Calculated properties

HSE06 run on InGaAs2 in P3m1, +0.8% biaxial strain in the (10-10) plane finished: computed min. direct gap = 0.396 eV [experimental value: Ga0.5In0.5As (alloy, F-43m): band gap 0.72 eV (polycrystal, 300 K, direct, n = 5e16 to 2.5e18 cm-3, photoconductivity)]
TASK run on CdZn2Se2Te in P3m1, no. 156, on the lattice of MgZn2Se2Te finished: harmonic mean of the directional hole effective masses = 0.402 mₑ
r2SCAN0 run on BeZn4Se3Te2 in Imm2 finished: computed band gap Eg = 3.15 eV
PET-OMAD-S+D3(BJ) (machine-learned potential) run on SiHBr3 in P6_3, no. 173, at 4 GPa (remark: without LO-TO splitting) finished: highest Γ-point phonon frequency = 2281 1/cm
HSE06 run on BaZn2O3 in Immm, no. 71 finished: bulk modulus = 125 GPa
HSE03 run on Ruddlesden-Popper Sr2TiO4 in I4/mmm, +4.5% uniaxial strain along [110], other dimensions held finished: computed band gap Eg = 3.03 eV [experimental value: unstrained Sr2TiO4 (Ruddlesden-Popper n=1 layered perovskite, tetragonal, I4/mmm): band gap 3.33 eV (powder, UV-Vis diffuse reflectance)]
GFN1-xTB (tight binding) run on In2AsP in P4/mmm, no. 123 finished: V/N = 19.6 Å3/atom
r2SCAN+D3(BJ) run on C20H14N2 in P-1 (remark: doubtful: the cell isn't fully relaxed) finished: V/N = 8.8 Å3/atom [experimental value: volume 9.28 Å³/atom (296 K, diffraction)]
r2SCAN run on Pd finished: DOS within ~0.2 eV of EF = 2.184 states/eV per atom, mean Fermi speed = 2.894 10⁵ m/s
r2SCAN run on Ca3Hf2S7 in I4/mmm finished: electron effective mass m* = 0.27 mₑ
HSE06 run on huanzalaite (MgWO4), -1.5% uniaxial strain along [010] finished: lattice parameter a = 4.714 Å, unit-cell parameter b = 5.598 Å, unit-cell parameter c = 4.944 Å, density = 6.927 g/cm^3, average nearest-neighbor distance = 1.871 Å, minimum first-shell coordination distance d_min of W = 1.788 Å [experimental value: MgWO4 (P2/c): a = 4.689, b = 5.675, c = 4.929 Å (on the paper's own axes); unstrained MgWO4 (P2/c): density 6.89 g/cm³]
TM run on PbSnO3 in R-3, no. 148, +4.5% uniaxial strain along [1-100] finished: computed min. direct gap = 3.013 eV [experimental value: unstrained PbSnO3 (Fd-3m): band gap 2.8 eV (powder, UV-vis diffuse reflectance)]
rVV10 run on CAsF5N2OSe2 in P21/c, on the lattice of CAsF5N2OS2 finished: computed band gap Eg = 1.98 eV
PBEsol run on TiPt3Cu2 in Cmmm, no. 65 finished: V/N = 13.7 Å3/atom
HSE06 run on ZrTl2Ga in I4/mmm (remark: without LO-TO splitting) finished: highest Γ-point phonon frequency = 169 1/cm
PET-OMAD-S (machine-learned potential) run on Sr4Au3Sb in I4/mmm, -1% biaxial strain in the (001) plane finished: V/N = 27.5 Å3/atom
PBEsol run on ZrCo2Al in P4/mmm, no. 123, P4/mmm order with 33% unlike pairs finished: density = 7.244 g/cm^3, average nearest-neighbor distance = 2.578 Å
HSE06 run on BaCaMnCoO5 in I4/mmm, no. 139, +2% uniaxial strain along [001] finished: highest spin magnetic moment among all atomic sites = 3.516 μB
PBEsol run on Na3Ca3Sb2Bi in P-62m, no. 189, on the lattice of Na3Sr3Sb2Bi finished: VRH shear modulus G = 17.72 GPa, polycrystalline Young's modulus (Hill) = 41.78 GPa, elastic stiffness constant C11 = 43.70 GPa, elastic stiffness constant C12 = 10.36 GPa, elastic stiffness constant C13 = 8.85 GPa
r2SCAN run on ZrPd5Zn in P4/mmm, no. 123 finished: density = 10.12 g/cm^3, average nearest-neighbor distance = 2.608 Å, lattice parameter a = 4.040 Å, unit-cell parameter c = 6.925 Å, Zn-site bond length averaged over the 8 nearest neighbours = 2.531 Å
mTASK run on C40 MoSi2, -0.5% uniaxial strain along [11-20] finished: strong optical absorption onset E_onset at 10 μm⁻¹ = 1.542 eV, reflectivity at 589 nm = 52.59 %, real refractive index (589 nm) = 5.769, extinction coefficient k at 589 nm = 1.690, real refractive index (193 nm) = 3.115, extinction coefficient k at 193 nm = 3.475 [experimental value: unstrained MoSi2 (I4/mmm): refractive index 4.752 (in the basal plane)]
PBEsol run on CoAu2CuIn2 in P3m1, no. 156 finished: formation enthalpy = 0.07 eV/atom
r2SCAN run on ScNb4Fe5 in P4/mmm, no. 123, +2.4% uniaxial strain along [100] finished: net magnetic moment μ = 0.37 Bohr magnetons per atom
PBEsol run on MgPb3S4 in C2/m, no. 12 finished: electron effective mass m* = 0.24 mₑ
HSE06+D3(BJ) run on C20H14N2O2 in P-1, no. 2 finished: computed band gap Eg = 2.62 eV
PBEsol run on MnFe8Pt2Pd in Amm2, no. 38, +4.5% shear strain between [001] and [010] (remark: not the ground state) finished: spin polarization around the Fermi energy = -26.61 %, highest spin magnetic moment among all atomic sites = 3.118 μB, strain-induced change in total energy = 0.032 meV/atom, shear stress σs = 0.011 GPa
PBEsol run on Au, -1.5% biaxial strain in the (111) plane finished: extinction coefficient k at 193 nm = 1.365
r2SCAN run on LuYIn6 in P4/mmm finished: formation enthalpy = -0.48 eV/atom
HSE06 run on CsGeBiI6 in P-31c, no. 163 finished: relative energy vs. P312 ordering = -0.009 meV/atom
HSE06+D3 run on HfZr3Se12 in Cm, no. 8, +1.5% uniaxial strain along [010] finished: maximum first-shell Se–neighbour separation r_max = 2.874 Å, average transverse strain = -0.328 %
rVV10 run on W3S2 in I4/mmm, no. 139 finished: V/N = 17.2 Å3/atom
HSE06 run on elpasolite Rb2KYF6 in Fm-3m, no. 225 finished: strong optical absorption onset E_onset at 10 μm⁻¹ = 9.669 eV, reflectivity at 589 nm = 2.609 %, real refractive index (589 nm) = 1.385, extinction coefficient k at 589 nm = 0.000, real refractive index (193 nm) = 1.452, extinction coefficient k at 193 nm = 0.000